Crystal, Space group, Case, Functional, Calculated VBM–CBM gap [eV], experimental value
orthorhombic Hg₇S₃Te₄, No. 44, -, rVV10, 0.00, -
orthorhombic Na₂NiPd₂Se₄, No. 69, -, PBE0, 1.51, -
chalcopyrite copper indium diselenide, -, +1.6% isotropic strain within the (110) plane, HSE06, 0.75, "unstrained CuInSe2 (chalcopyrite, I-42d): band gap = 1.04 eV (single crystal, 300 K, spectroscopic ellipsometry)"
orthorhombic SrCaRh₄Sn₄, No. 65, +3% uniaxial deformation along [001], HSE12s, 0.00, -
orthorhombic Cu₂SiS₃, No. 36, "+2.25% (010) biaxial strain, out-of-plane dimension fixed", HSE06, 2.34, unstrained Cu2SiS3 (Cc): band gap = 2.56 eV (powder)
tetragonal CsBe₄P₃, No. 123, -1% uniaxial deformation along [100], DD-r2SCANH, 1.67, -
orthorhombic RaMg₂Se₃, No. 71, -, revM06, 4.09, -
Hg3CdS2Se2, Cmm2, on the lattice of Hg3ZnS2Se2, WC, 0.00, -
Hg2SeTe, P3m1, +1.5% uniaxial strain along [1-100], GGA-PBEsol, 0.00, -
SiN2, Pa-3, +2.4% biaxial strain in the (001) plane, HSE06, 6.42, -
cubic Ba₂YAsO₆, No. 225, constrained to the Ba₂ScAsO₆ lattice, evGW0@r2SCAN, 6.49, -
trigonal aluminium sulfide, No. 156, -, DD-RSH-CAM, 3.28, "Al2S3 (α, P61): band gap = 4.1 eV (300 K)"
trigonal In₃GaSb₂As₂, No. 156, -, GGA-PBEsol, 0.00, -
hexagonal HfZr₂, No. 191, -1.5% isotropic strain within the (0001) plane, HSE03, 0.00, "unstrained HfZr2 (phase not stated): band gap = 0 eV (a metal, no gap)"
Sr2IrPtC2, Pmmm, -, r2SCAN+SOC, 0.00, -
rhombohedral Pb₃Zn₂S₄Te, No. 160, -, AM05, 0.00, -